Calculated properties

When K4ZnAsP (R3m) (-1.5% uniaxial strain along [11-20]) is calculated with GGA-PBE, the computed lowest direct band-gap energy E_dir is 0.995 eV. We ran RPBE on NaPO3 (R-3c, #167) (+3% biaxial strain parallel to (0001)) and found that its computed lowest direct band-gap energy E_dir is 3.875 eV. As measured, unstrained TiO2 (rutile, P42/mnm) has a smallest direct gap of 3.2 eV. When rutile TiO2 (P42/mnm, #136) (-1% biaxial strain parallel to (001)) is calculated with HSEsol, the computed lowest direct band-gap energy E_dir is 3.280 eV. When K2Ag2SeTe (P4mm, #99) (+1% biaxial strain parallel to (001)) is calculated with WC, the computed lowest direct band-gap energy E_dir is 0.546 eV. We ran HSE06@PBE on Ge3Si3N8 (Imm2, #44) (-1% biaxial strain parallel to (001)) and found that its computed lowest direct band-gap energy E_dir is 3.312 eV. Experiment gives GaP0.5As0.5 (alloy, F-43m) a smallest direct gap of 2.04 eV (polycrystal, 1e+17 carriers per cm³, 300 K, electroreflectance). We ran HSE06@PBE on Ga2PAs (P-4m2, #115) (+0.5% biaxial strain parallel to (100)) and found that its computed lowest direct band-gap energy E_dir is 1.862 eV. Experiment gives C (Fd-3m) a smallest direct gap of 7.3 eV (diamond). When diamond (C) is calculated with HSE06@PBE, the computed lowest direct band-gap energy E_dir is 6.945 eV. We ran GGA-PBEsol on B4SbAs2P (P-42m, #111) and found that its computed lowest direct band-gap energy E_dir is 0.858 eV. When Ba3Ti2SnO9 (Cmmm, #65) (-3% biaxial strain parallel to (001)) is calculated with GGA-PBE, the computed lowest direct band-gap energy E_dir is 2.384 eV. We ran GGA-PBE on Li3NbS4 (P-43m, #215) and found that its computed lowest direct band-gap energy E_dir is 3.054 eV. We ran HSE06@PBE on K2AgSbBr6 (Fm-3m, #225) (under 1 GPa pressure) and found that its computed lowest direct band-gap energy E_dir is 2.699 eV. We ran r²SCAN+D3(BJ) on MgZnNBr (R3m) (at 1 GPa) and found that its computed lowest direct band-gap energy E_dir is 1.853 eV. We ran HSE06 on CdZnS2 (P3m1, #156) (+3% biaxial strain parallel to (0001)) and found that its computed lowest direct band-gap energy E_dir is 2.545 eV. When alpha-NaAsF6 is calculated with PBE0, the computed lowest direct band-gap energy E_dir is 7.796 eV. In experiments on BiSBr (Pnma), the smallest direct gap is 2.03 eV (film, photothermal deflection spectroscopy). When demicheleite-(Br) (BiSBr) (Pnma, #62) (-3% biaxial strain parallel to (100)) is calculated with HSE06@PBE, the computed lowest direct band-gap energy E_dir is 2.869 eV. We ran HSE03 on HfZrO4 (P4/mmm) and found that its computed lowest direct band-gap energy E_dir is 4.678 eV. Experiment gives BaZrO3 (Pm-3m) a smallest direct gap of 4.89 eV (cubic perovskite, UV-visible transmittance). When cubic BaZrO3 (Pm-3m, #221) (input structure: Amm2 (No. 38)) is calculated with GGA-PBEsol, the computed lowest direct band-gap energy E_dir is 3.328 eV. In experiments on SrSe (Fm-3m), the smallest direct gap is 4.47 eV (NaCl type, single crystal, 2 K, direct gap at X point). We ran LDA on rock-salt SrSe (Fm-3m) and found that its computed lowest direct band-gap energy E_dir is 2.483 eV. When Na3LiS4 (P3m1) is calculated with r²SCAN0, the computed lowest direct band-gap energy E_dir is 3.315 eV. In the lab, CsCl (Pm-3m) shows a band gap of 8.4 eV (approximate, exciton absorption not clearly separated, optical absorption). When rock-salt CsCl (Fm-3m, #225) is calculated with GGA-PBEsol, the computed lowest direct band-gap energy E_dir is 4.925 eV. In the lab, unstrained Cu2O (cubic, Pn-3m) shows a band gap of 2.17 eV (298 K). When Cu2O (Pn-3m) (+2.4% biaxial strain in the (001) plane, other dimensions held) is calculated with GGA-PBEsol, the computed lowest direct band-gap energy E_dir is 0.386 eV. We ran GW (G0W0@PBEsol) on CaBe2As2 (P-3m1, #164) (+2% strain along the [0001] axis, no transverse cell relaxation) and found that its computed lowest direct band-gap energy E_dir is 2.118 eV. When a sheet of W3S5Se (+0.75% uniaxial strain along a shortest lattice vector) is calculated with GGA-PBE, the computed lowest direct band-gap energy E_dir is 1.725 eV. We ran r²SCAN+rVV10 on In2ClI (Amm2, #38) (uniaxial strain ε = +1.5% along [010]) and found that its computed lowest direct band-gap energy E_dir is 1.432 eV. We ran HSE06@PBE on Li2SbNbO6 (P4/m, #83) and found that its computed lowest direct band-gap energy E_dir is 4.177 eV. When Ga3AlP3As (Cm, #8) is calculated with GGA-PBE, the computed lowest direct band-gap energy E_dir is 1.331 eV. Experimentally, GaP (P63mc) has a band gap of 2.19 eV (nanostructure, film, 10 K, photoluminescence excitation). We ran GLLB-SC on 2H-GaP (+2% biaxial strain parallel to (0001)) and found that its computed lowest direct band-gap energy E_dir is 1.718 eV. We ran r²SCAN on Cs2CO3 (P63/mcm, #193) (keeping the Tl2CO3 lattice) and found that its computed lowest direct band-gap energy E_dir is 4.010 eV. When TlAlH4 (I4/mcm) is calculated with HSE06, the computed lowest direct band-gap energy E_dir is 0.643 eV. When Pb2MgSSe2 (Immm, #71) (+3% biaxial strain parallel to (010)) is calculated with GGA-PBE, the computed lowest direct band-gap energy E_dir is 1.045 eV. When Si3N4 (γ, spinel, Fd-3m) at ambient pressure is measured, the band gap is 5.05 eV. We ran rSCAN on willemite-II Si3N4 (under 4 GPa pressure) and found that its computed lowest direct band-gap energy E_dir is 4.938 eV. In the lab, Sb2Se3 (orthorhombic, Pnma) shows a smallest direct gap of 1.17 eV (298 K). When Sb2Se3 (C2/m) is calculated with PBE0 (remark: doubtful: the step to a band edge, which was taken from another method's bands, may not hold here), the computed lowest direct band-gap energy E_dir is 1.122 eV.